DFT results

Formula	Space group	System	Functional	Remark	Result	experiment
rhombohedral NiMgTi2O6	R3	-	DFT (PBEsol)	doubtful	reciprocal of the direction-averaged inverse hole effective mass 2.212 m0	-
wurtzite aluminum arsenide	P6_3mc	-	GFN1-xTB (tight binding)	without LO-TO splitting	highest phonon wavenumber at q = 0 (without LO–TO splitting) 343 cm-1	AlAs (zinc blende, F-43m): highest zone-centre phonon 363 cm⁻¹ (Raman)
tetragonal BiGaN2	P4/mmm	-	DFT (r2SCAN)	-	electronic density of states near the Fermi level (within about 0.2 eV) 0.227 states/eV per atom; average Fermi velocity 8.435 10⁵ m/s	-
TiSiO4	P-6m2	+1% uniaxial strain along [11-20]	DFT (PBE)	without LO-TO splitting	highest phonon wavenumber at q = 0 (without LO–TO splitting) 1164 cm-1	-
tetragonal Lu2VCrO6	P4/mmm	-	SevenNet-0 (machine-learned potential)	without LO-TO splitting	highest phonon wavenumber at q = 0 (without LO–TO splitting) 866 cm-1	-
fcc platinum	-	-	DFT (PBE)	-	electronic density of states near the Fermi level (within about 0.2 eV) 1.884 states/eV per atom; average Fermi velocity 4.077 10⁵ m/s; arithmetic mean of the Voigt and Reuss shear moduli 63.43 GPa; Hill-averaged Young's modulus 175.6 GPa; elastic stiffness constant C11 315.6 GPa; elastic stiffness constant C12 220.1 GPa	shear modulus 63.7 GPa (fcc), Young's modulus 168 GPa (293 K), C11 348.7 GPa (single crystal, 300 K, inelastic X-ray scattering), C12 251 GPa (cubic, single crystal, 298 K)
MoMnB8	P2/m	-	DFT (PBEsol)	-	mass per unit volume 5.064 g/cm^3; average nearest-neighbor distance 1.819 Å; lattice parameter a 4.777 Å; cell parameter along the b axis 2.937 Å; unit-cell edge length c 5.548 Å; lattice angle β of the conventional cell 90.11 deg	-
orthorhombic antimony	Cmce	-	PBE+D3(BJ)	-	electronic density of states near the Fermi level (within about 0.4 eV) 0.263 states/eV per atom	-